{"formula": "BaO3Sn2", "sg": "C2/c, monoclinic", "xc": "r2SCAN", "lowest optical phonon at the zone centre (negative if imaginary) [cm⁻¹]": 33.39, "mean electronic relative permittivity": 5.399, "long-wavelength refractive index (mean over directions)": 2.324}
{"formula": "AuGaSe2", "sg": "I-42d", "xc": "HSE06", "calculated band gap [eV]": 0.28}
{"formula": "In2S3Y", "sg": "P-3m1, trigonal", "xc": "PBEsol", "density of states within about 0.2 eV of the Fermi level [states/eV per atom]": 0.377, "shear modulus (Hill average) [GPa]": 22.61, "Young's modulus (Hill average) [GPa]": 58.87, "elastic constant C11 [GPa]": 78.57, "elastic constant C12 [GPa]": 26.42, "elastic constant C13 [GPa]": 37.10}
{"formula": "Pt3S8Zr", "sg": "P-3m1, trigonal", "xc": "rVV10", "calculated band gap [eV]": 0.18}
{"formula": "L12 Pt3Cu", "sg": "Pm-3m", "xc": "r2SCAN", "electron-phonon coupling constant λ": 0.332, "electrons' mean free path at 300 K [nm]": 10.51}
{"formula": "GeMgO3", "sg": "P2_1/m, monoclinic", "case": "+3.6% isotropic strain within the (001) plane", "xc": "LDA", "calculated smallest direct gap [eV]": 3.064, "measured": "unstrained GeMgO3 (Pbca): optical gap 5.68 eV (polycrystal, 295 K, diffuse reflectance)"}
{"formula": "Mg4Zn2Te3S3", "sg": "P1", "xc": "r2SCAN", "hole mass (harmonic mean over directions) [m_e]": 0.609}
{"formula": "AsBaBe2P", "sg": "I4mm, tetragonal", "xc": "PET-OMAD-S (machine-learned potential)", "remark": "without LO-TO splitting", "top optical phonon [cm⁻¹]": 516}
{"formula": "Hg3Sb2I2", "sg": "P-1", "xc": "HSE06+D3(BJ)", "energy of formation [eV per atom]": -0.25}
{"formula": "BaIr", "sg": "R-3m, rhombohedral", "case": "at 6 GPa", "xc": "PBEsol", "volume [Å³ per atom]": 25.6}
{"formula": "Au2CaIn2Mg", "sg": "P-3m1, trigonal", "xc": "r2SCAN+SOC", "density of states within about 0.2 eV of the Fermi level [states/eV per atom]": 0.365}
{"formula": "Cu4K4S3Se", "sg": "Imm2, orthorhombic", "case": "-1.2% isotropic strain within the (010) plane", "xc": "HSE06", "lattice constant a [Å]": 4.004, "lattice constant b [Å]": 19.23, "lattice constant c [Å]": 6.944, "density [g/cm³]": 3.639, "mean distance to the nearest neighbour [Å]": 2.630, "shortest distance from Cu to its first shell of neighbours [Å]": 2.235}
{"formula": "CaCl4Cs2", "sg": "I4/mmm, tetragonal", "xc": "BEEF-vdW", "volume [Å³ per atom]": 38.0}
{"formula": "LaGaAl", "sg": "C2/m", "xc": "PBEsol", "density of states within about 0.2 eV of the Fermi level [states/eV per atom]": 0.477, "shear modulus (Hill average) [GPa]": 41.66, "Young's modulus (Hill average) [GPa]": 103.8, "Drude plasma energy (mean over directions) [eV]": 2.720, "resistivity times mean free path, ρλ (mean over directions) [10⁻¹⁶ Ω m²]": 25.90, "Poisson's ratio (Hill average)": 0.246}
{"formula": "MoN4Ti3", "sg": "P-6m2, hexagonal", "xc": "r2SCAN", "density [g/cm³]": 6.298, "mean distance to the nearest neighbour [Å]": 2.136, "lattice constant a [Å]": 5.746, "lattice constant c [Å]": 2.725, "mean distance from the Ti site to its 6 nearest neighbours [Å]": 2.142}
{"formula": "AuIn2", "sg": "Fm-3m", "case": "+1.6% uniaxial strain along [111]", "xc": "AM05", "density of states within about 0.2 eV of the Fermi level [states/eV per atom]": 0.346, "mean Fermi velocity [10⁵ m/s]": 11.71, "uniaxial stress, positive in tension [GPa]": 0.982}